formula, symmetry, system, functional, result, lab value
monoclinic MoVKO6, Cc, "gap: HSE06, wavelength: 589, thickness: 500", "an independent-particle absorption spectrum (r2SCAN, shifted to HSE06's gap)", calculated absorption onset relative to the band gap 0.05 eV; polarization anisotropy of the absorption onset 0.03 eV; absorption coefficient at 589 nm 0.00 per μm; maximum theoretical power conversion efficiency (PCE) of a solar absorber layer 500 nm thick 0.2 %; optical constant n at 589 nm 2.26; 589 nm birefringence 0.228, -
cubic CaLi2, Fd-3m, -, DFT (r2SCAN), E_form 0.0 eV per atom, CaLi2 (P63/mmc): formation enthalpy -8.099 kJ/mol (solution calorimetry in liquid Al)
monoclinic La3B2N3, P2/m, -, DFT (r2SCAN), E_form -1.3 eV per atom, -
Ruddlesden–Popper SnCs2I2Cl2, I4/mmm, -, r2SCAN+rVV10, E_form -1.6 eV per atom, -